Calculated properties

Compound; Symmetry; Case; Method; Remark; Result; experiment
alpha-GeTe; R3m; +1.5% uniaxial strain along [11-20]; GGA-PBEsol; -; "cell length a 4.168 Å; cell length c 10.41 Å; crystal density 6.311 g/cm³; mean distance to the closest neighbouring atom 2.821 Å; shortest Ge–neighbor distance in the first coordination shell 2.821 Å; longest Ge bond length in the first coordination shell 3.134 Å"; "unstrained GeTe (R3m): density = 6.2 g/cm³ (approximate); unstrained GeTe (rhombohedral distorted rocksalt, R3m): a = 4.165, c = 10.67 Å (309 K, hexagonal setting, neutron powder diffraction)"
monoclinic AgCuAl₂; Cm, No. 8; -; GGA-PBE; -; "cell length a 9.101 Å; unit cell dimension b 2.983 Å; cell length c 4.604 Å; crystal density 6.085 g/cm³; mean distance to the closest neighbouring atom 2.663 Å; angle β between the conventional lattice vectors a and c 100.2 degrees"; -
Ge2CO2; I-4m2; -; PBE+D3(BJ); -; "cell length a 3.131 Å; cell length c 12.41 Å; crystal density 5.168 g/cm³; mean distance to the closest neighbouring atom 1.846 Å; shortest Ge–neighbor distance in the first coordination shell 1.823 Å; longest Ge bond length in the first coordination shell 1.941 Å"; -
Si3C; P3m1; -; GGA-PBEsol; -; "cell length a 3.367 Å; cell length c 5.918 Å; crystal density 2.751 g/cm³; mean distance to the closest neighbouring atom 2.022 Å"; -
tetragonal LaNi₂Ge₂; I4/mmm, No. 139; -; GGA-PBE; -; "cell length a 4.216 Å; cell length c 9.924 Å; crystal density 7.561 g/cm³; mean distance to the closest neighbouring atom 2.570 Å"; a = 4.186, c = 9.904 Å (ThCr2Si2-type body-centred tetragonal, 300 K, powder XRD)
monoclinic GeSi₅N₈; Pm, No. 6; uniaxial strain ε = -1% along [010]; r²SCAN; -; "cell length a 7.673 Å; unit cell dimension b 2.906 Å; cell length c 7.698 Å; crystal density 3.626 g/cm³; mean distance to the closest neighbouring atom 1.734 Å; shortest N–neighbor distance in the first coordination shell 1.711 Å"; -
trigonal BaMg₂Bi₂; P-3m1, No. 164; -; GGA-PBE; -; "cell length a 4.915 Å; cell length c 8.311 Å; crystal density 5.768 g/cm³; mean distance to the closest neighbouring atom 3.102 Å"; a = 4.86, c = 8.22 Å (Al2CaSi2 type, X-ray diffraction), density = 5.95 g/cm³ (Al2CaSi2 type, X-ray density)
tetragonal GeBi₂Se₂Te₂; I-4m2, No. 119; -; r²SCAN; -; "cell length a 6.004 Å; cell length c 12.10 Å; crystal density 6.882 g/cm³; mean distance to the closest neighbouring atom 2.950 Å"; -
monoclinic Nb₄AsP₃; C2, No. 5; under biaxial strain of +2% in the (010) plane; GGA-PBEsol; -; "cell length a 4.832 Å; unit cell dimension b 11.16 Å; cell length c 4.832 Å; crystal density 6.875 g/cm³; mean distance to the closest neighbouring atom 2.543 Å; shortest Nb–neighbor distance in the first coordination shell 2.520 Å"; -
monoclinic IrPt₇Si₈; Pm, No. 6; under biaxial strain of +3% in the (100) plane; r²SCAN; -; "cell length a 5.437 Å; unit cell dimension b 7.413 Å; cell length c 6.151 Å; crystal density 11.94 g/cm³; mean distance to the closest neighbouring atom 2.418 Å; shortest Pt–neighbor distance in the first coordination shell 2.406 Å"; -
monoclinic Al₈C₃Si₃; Cm, No. 8; -; GGA-PBEsol; -; "cell length a 19.16 Å; unit cell dimension b 3.479 Å; cell length c 6.250 Å; crystal density 2.683 g/cm³; mean distance to the closest neighbouring atom 2.112 Å; angle β between the conventional lattice vectors a and c 92.86 degrees"; -
tetragonal WTeCrMoO₁₂; P4, No. 75; -; GGA-PBEsol; -; "cell length a 5.115 Å; cell length c 7.698 Å; crystal density 5.371 g/cm³; mean distance to the closest neighbouring atom 1.811 Å"; -
monoclinic Ti₃GeO₈; Pm, No. 6; -; GGA-PBEsol; -; "cell length a 5.825 Å; unit cell dimension b 3.727 Å; cell length c 8.827 Å; crystal density 2.983 g/cm³; mean distance to the closest neighbouring atom 1.820 Å; angle β between the conventional lattice vectors a and c 90.91 degrees"; -
In4SeS3; Pm; -; GGA-PBEsol; -; "cell length a 4.408 Å; unit cell dimension b 3.993 Å; cell length c 10.79 Å; crystal density 5.547 g/cm³; mean distance to the closest neighbouring atom 2.542 Å; angle β between the conventional lattice vectors a and c 90.33 degrees"; -
InGa2N3; I-4m2; +2% uniaxial strain along [001]; GGA-PBEsol; -; "cell length a 3.259 Å; cell length c 14.36 Å; crystal density 6.455 g/cm³; mean distance to the closest neighbouring atom 1.993 Å; shortest N–neighbor distance in the first coordination shell 1.963 Å; longest N bond length in the first coordination shell 2.139 Å"; -
rhombohedral CdZnO₂; R3m, No. 160; uniaxial strain ε = +2% along [0001]; GGA-PBE; -; "cell length a 3.403 Å; cell length c 17.57 Å; crystal density 5.930 g/cm³; mean distance to the closest neighbouring atom 2.056 Å; shortest Zn–neighbor distance in the first coordination shell 1.976 Å; longest Zn bond length in the first coordination shell 2.069 Å"; -
monoclinic ScBN₂; Cm, No. 8; under biaxial strain of -2% in the (001) plane; GGA-PBE; -; "cell length a 14.59 Å; unit cell dimension b 2.820 Å; cell length c 5.817 Å; crystal density 3.642 g/cm³; mean distance to the closest neighbouring atom 1.710 Å; shortest B–neighbor distance in the first coordination shell 1.426 Å"; -
tetragonal NbSi₄C₅; I-4m2, No. 119; uniaxial strain ε = +1% along [001]; GGA-PBE; -; "cell length a 3.128 Å; cell length c 23.11 Å; crystal density 3.897 g/cm³; mean distance to the closest neighbouring atom 1.926 Å; shortest Nb–neighbor distance in the first coordination shell 2.092 Å; longest Nb bond length in the first coordination shell 2.092 Å"; -
trigonal MnFe₅Se₆; P-3m1, No. 164; under biaxial strain of +2.4% in the (0001) plane; LDA; -; "cell length a 3.567 Å; cell length c 15.07 Å; crystal density 8.077 g/cm³; mean distance to the closest neighbouring atom 2.389 Å; shortest Se–neighbor distance in the first coordination shell 2.352 Å; longest Se bond length in the first coordination shell 2.495 Å"; -
rhombohedral Pd₃Bi₂S₂; R-3m, No. 166; -; GGA-PBEsol; -; "cell length a 6.051 Å; cell length c 13.39 Å; crystal density 9.401 g/cm³; mean distance to the closest neighbouring atom 2.487 Å; shortest Bi–neighbor distance in the first coordination shell 2.834 Å; longest Bi bond length in the first coordination shell 3.025 Å"; -
rhombohedral K₃Au₃Sb₂; R-3m, No. 166; uniaxial strain ε = +1.5% along [0001]; GGA-PBE; -; "cell length a 6.349 Å; cell length c 22.06 Å; crystal density 6.157 g/cm³; mean distance to the closest neighbouring atom 3.088 Å; shortest Au–neighbor distance in the first coordination shell 2.702 Å; longest Au bond length in the first coordination shell 2.702 Å"; unstrained K3Au3Sb2 (R-3m): a = 6.198, c = 21.52 Å (diffraction)
orthorhombic CsCdI₂Br; Pmmm, No. 47; uniaxial strain ε = -1.2% along [010]; GGA-PBEsol; -; "cell length a 4.346 Å; unit cell dimension b 5.395 Å; cell length c 7.991 Å; crystal density 5.131 g/cm³; mean distance to the closest neighbouring atom 3.071 Å; shortest Cs–neighbor distance in the first coordination shell 3.967 Å"; -
Cu4S3Se; P3m1; at 3 GPa; GGA-PBEsol; -; "cell length a 3.558 Å; cell length c 12.38 Å; crystal density 5.252 g/cm³; mean distance to the closest neighbouring atom 2.207 Å; mean bond length between the Cu site and its 4 nearest neighbours 2.232 Å"; -
PbCdSeTe; R3m; -0.5% biaxial strain in the (0001) plane; GGA-PBE; -; "cell length a 4.331 Å; cell length c 21.36 Å; crystal density 7.553 g/cm³; mean distance to the closest neighbouring atom 2.994 Å; shortest Se–neighbor distance in the first coordination shell 2.906 Å; longest Se bond length in the first coordination shell 3.115 Å"; -
orthorhombic Ni₂GeSi; Pmn2₁, No. 31; under biaxial strain of +3% in the (001) plane; GGA-PBEsol; -; "cell length a 3.463 Å; unit cell dimension b 5.415 Å; cell length c 5.447 Å; crystal density 7.091 g/cm³; mean distance to the closest neighbouring atom 2.316 Å; shortest Si–neighbor distance in the first coordination shell 2.269 Å"; -
trigonal Nb₃VC₂; P3m1, No. 156; -; GGA-PBE; -; "cell length a 3.092 Å; cell length c 9.717 Å; crystal density 7.301 g/cm³; mean distance to the closest neighbouring atom 2.149 Å; shortest V–neighbor distance in the first coordination shell 2.074 Å; longest V bond length in the first coordination shell 2.074 Å"; -
monoclinic Co₂PtNiSi₄; Pm, No. 6; under biaxial strain of -1% in the (001) plane; GGA-PBEsol; -; "cell length a 5.091 Å; unit cell dimension b 3.294 Å; cell length c 5.848 Å; crystal density 8.195 g/cm³; mean distance to the closest neighbouring atom 2.271 Å; shortest Co–neighbor distance in the first coordination shell 2.218 Å"; -
tetragonal Sr₂ZrRuO₆; P4/mmm, No. 123; -; r²SCAN; not the ground state; "cell length a 4.055 Å; cell length c 8.088 Å; crystal density 5.786 g/cm³; mean distance to the closest neighbouring atom 2.163 Å"; -
rhombohedral ZrNbC₂; R-3m, No. 166; uniaxial strain ε = -1.5% along [0001]; GGA-PBE; -; "cell length a 3.247 Å; cell length c 15.68 Å; crystal density 7.243 g/cm³; mean distance to the closest neighbouring atom 2.269 Å; shortest C–neighbor distance in the first coordination shell 2.252 Å; longest C bond length in the first coordination shell 2.320 Å"; -
monoclinic Nb₂Se₃; P2₁/m, No. 11; -; r²SCAN; -; "cell length a 6.600 Å; unit cell dimension b 3.470 Å; cell length c 9.275 Å; crystal density 6.814 g/cm³; mean distance to the closest neighbouring atom 2.577 Å; angle β between the conventional lattice vectors a and c 104.1 degrees"; a = 6.503, b = 3.434, c = 9.215 Å (diffraction, on the paper's own axes), density = 7.012 g/cm³ (Mo2S3 type, X-ray density, X-ray diffraction)
rhombohedral Bi₂O₂Se; R-3m, No. 166; -; PBE+D3(BJ); -; "cell length a 3.789 Å; cell length c 24.38 Å; crystal density 8.694 g/cm³; mean distance to the closest neighbouring atom 2.459 Å"; -
trigonal SnGe₉Si₆; P3m1, No. 156; under biaxial strain of -2.4% in the (0001) plane; GGA-PBE; -; "cell length a 3.927 Å; cell length c 26.72 Å; crystal density 4.378 g/cm³; mean distance to the closest neighbouring atom 2.422 Å; shortest Sn–neighbor distance in the first coordination shell 2.546 Å; longest Sn bond length in the first coordination shell 2.617 Å"; -